Comparing methods with experiment: lattice constant a

half-Heusler MgNiSb (F-43m): calculated: DFT-PBEsol 6.012 Å; DFT-r2SCAN 6.033 Å | expt.: 6.048 Å (cubic fluorite-like); 6.04 Å; 6.045 Å (C1_b)
tetragonal CsHF2: calculated: DFT-r2SCAN 6.106 Å; DFT-PBEsol 6.103 Å | expt.: 6.14 Å (α, 313 K)
fluorite-type TiH2: calculated: optB86b-vdW 4.402 Å; PBE0 4.378 Å; DFT-HSE06 4.38 Å; DFT-PBE 4.422 Å; B3LYP 4.424 Å; DFT-PBEsol 4.376 Å; DFT-r2SCAN 4.409 Å; DFT (LDA) 4.341 Å | expt.: 4.454 Å (CaF2 type); 4.453 Å (powder, 295 K, X-ray diffraction); 4.46 Å (γ, face-centred cubic); 4.447 Å (fcc, made under electron beam, 0.4 Mrad/s, X-ray diffraction)
Cs2PdI2Cl4 (I4/mmm): calculated: DFT-r2SCAN 8.223 Å; DFT-HSE06 8.314 Å | expt.: 8.146 Å